First-principles data

alpha-quartz-type GaAsO₄ in P3₁21, no. 152 / DFT (r2SCAN) / enthalpy of formation: -1.65 eV/atom [lab value: formation enthalpy = -240.6 kcal/mol (298 K)]
TiAl3-type Ga₃Hf / DFT (r2SCAN) / enthalpy of formation: -0.41 eV/atom [lab value: formation enthalpy = -169 kJ/mol (give or take 0.028, by direct synthesis calorimetry)]
CaS₂O₆ in R3, no. 146 / r2SCAN+rVV10 / enthalpy of formation: -1.88 eV/atom
InBr₃ in R-3, no. 148 / r2SCAN+rVV10 / enthalpy of formation: -1.01 eV/atom [lab value: InBr3 (C2/m): formation enthalpy = -1.05 eV/atom (298 K)]
BiScSe3 in P21/m / r2SCAN+rVV10 / enthalpy of formation: -1.17 eV/atom
V₃Ge₀.₂₅Ga₀.₇₅ in Pm-3n, no. 223, configurationally random alloy / DFT (r2SCAN) / enthalpy of formation: -0.28 eV/atom
wurtz-stannite CdCu₂SiS₄ / DFT (r2SCAN) / enthalpy of formation: -0.64 eV/atom
AlGa₇O₁₂ in P-1, no. 2 / DFT (r2SCAN) / enthalpy of formation: -2.24 eV/atom
SrW₀.₂₅Cr₀.₇₅O₄ in I4₁/a, no. 88, configurationally random alloy / DFT (r2SCAN) / enthalpy of formation: -2.62 eV/atom
AlSbAs (As content 89.1%) in F-43m, no. 216, configurationally random alloy / r2SCAN+rVV10 / enthalpy of formation: -0.56 eV/atom
Fe₀.₇₅Mn₀.₂₅Pd in P4/mmm, no. 123, configurationally random alloy / DFT (r2SCAN) / enthalpy of formation: -0.18 eV/atom
kotulskite (PdTe) in P6₃/mmc, no. 194 / DFT (r2SCAN) / enthalpy of formation: -0.35 eV/atom [lab value: formation enthalpy = -39 kJ/mol (298 K)]